Simulation summary

With DFT-r2SCAN, we obtain for Na₄BaI₅ (P4/nmm) a formation energy of -1.49 eV/atom.
Calculations on NaLi₂AlH₆ (R3̄) with DFT-r2SCAN yield a formation energy of -0.31 eV/atom.
Calculations on Sc₂Fe₂SiP (Pmc2₁) with DFT-r2SCAN yield a formation energy of -0.85 eV/atom.
Calculations on Ni₂ZnAl₂ (P3̄m1) with DFT-r2SCAN yield a formation energy of -0.45 eV/atom.
Calculations on CoCl₂·2H₂O (C2/m) with r2SCAN+rVV10 yield a formation energy of -1.09 eV/atom. In the lab, CoCl2·2H2O (C2/m) shows a formation enthalpy of -220.6 kcal/mol for CoCl2(H2O)2 (298.15 K).
Calculations on BaLaScTcO₆ (R3) with DFT-r2SCAN yield a formation energy of -3.10 eV/atom.
With DFT-r2SCAN, we obtain for Li6Cd3As4 (Pmm2) a formation energy of -0.64 eV/atom.
Calculations on K3OsN3 (C2/c) with r2SCAN+rVV10 yield a formation energy of -0.17 eV/atom.
Calculations on Ba₂Eu₂Hf₃O₁₀ (I4/mmm) with DFT-PBE yield a formation energy of -3.23 eV/atom.
Calculations on NiV2Se4 (C2/m) with DFT-r2SCAN yield a formation energy of -0.80 eV/atom.
With DFT-r2SCAN, we obtain for Rh₃Pd₃Sn₂Ge (P6̄2m) a formation energy of -0.43 eV/atom.
With DFT-r2SCAN, we obtain for NaTlMg₂F₆ (P4/mmm) a formation energy of -3.26 eV/atom.
Calculations on Ba₂PdTeO₆ (Fm3̄m) with DFT-r2SCAN yield a formation energy of -1.90 eV/atom.
Calculations on B20 FeGe with DFT-r2SCAN yield a formation energy of 0.11 eV/atom.
Calculations on fluorite-type LuH2 (Fm-3m) with DFT-r2SCAN yield a formation energy of -0.76 eV/atom. When LuH2 (Fm-3m) is measured, the formation enthalpy is -208 kJ/mol.
Calculations on Na₂SrCdAs₂ (Pmc2₁) with DFT-r2SCAN yield a formation energy of -0.83 eV/atom.
With HSEsol, we obtain for Cs₂Rb₂ZnP₂ (R3̄m) a formation energy of -0.41 eV/atom.
With DFT-HSE06, we obtain for berlinite AlPO4 (P3121) a formation energy of -2.78 eV/atom. In the lab, it shows a formation enthalpy of -1734 kJ/mol (298.15 K, HF solution calorimetry of Juza et al.).
Calculations on EuPtGa (Pnma) with DFT-PBE yield a formation energy of -0.94 eV/atom.
Calculations on 12R-PbI₂ with r2SCAN+rVV10 yield a formation energy of -0.73 eV/atom. Experiment gives PbI2 (P-3m1) a formation enthalpy of -175.48 kJ/mol (298 K).
Calculations on As2S (I212121) with DFT-r2SCAN yield a formation energy of 0.01 eV/atom.
With DFT-r2SCAN, we obtain for La₃ScO₆ (R3̄) a formation energy of -3.71 eV/atom.
Calculations on HgSnBr₂F₄ (I4̄m2) with r2SCAN+rVV10 yield a formation energy of -1.82 eV/atom.
With DFT-r2SCAN, we obtain for CaCr2P2 (I4/mmm) a formation energy of -0.78 eV/atom.
Calculations on Sr₂CoGa₂O₇ (P4̄2₁m) with DFT-HSE06 yield a formation energy of -2.07 eV/atom.
Calculations on LaC₆ (P6/mmm) with DFT-r2SCAN yield a formation energy of -0.14 eV/atom.
Calculations on Mg4As2Te (R-3m) with r2SCAN+rVV10 yield a formation energy of -0.83 eV/atom.
Calculations on Li₂Ta₃Os₂Al (Pn3̄m) with DFT-PBE yield a formation energy of -0.22 eV/atom.
Calculations on Ag₂SiSe₃ (Cc) with HSEsol yield a formation energy of -0.36 eV/atom.
With DFT-HSE06, we obtain for K₄Na₂O₃ (C2/m) a formation energy of -1.01 eV/atom.
With DFT-r2SCAN, we obtain for Li4SnS4 (I-4) a formation energy of -1.17 eV/atom.
With HSEsol, we obtain for Na₂CuP (Cmcm) a formation energy of -0.42 eV/atom.